First-principles data

[PBE] Nb2CuTl3Se12 in P21/c, #14 (remark: it relaxed far from the starting structure): volume = 29 Å^3/atom [experiment: volume = 26.09 Å³/atom (175 K, diffraction)]
[PBEsol] erbium trichloride (ErCl3) in C2/m, #12: volume = 32 Å^3/atom
[optB88-vdW] delta-AuSn in P63/mmc: volume = 24 Å^3/atom [experiment: volume = 22.35 Å³/atom (diffraction)]
[revTPSS] Cu3Ba2O4Cl2 in I4/mmm, #139: volume = 20 Å^3/atom [experiment: volume = 19.10 Å³/atom (diffraction)]
[PET-OMATPES (a learned potential that was trained on r2SCAN), at its own relaxed structure and not DFT's] orthorhombic stannous selenide in Pnma, #62: volume = 28 Å^3/atom [experiment: SnSe (Fm-3m): volume = 27.27 Å³/atom (diffraction)]
[PBE] cubic scandium(III) fluoride: volume = 17 Å^3/atom [experiment: volume = 16.15 Å³/atom (300 K, diffraction)]
[PBE] In4P6S18 in P21/c, #14: volume = 26 Å^3/atom [experiment: volume = 22.39 Å³/atom (diffraction)]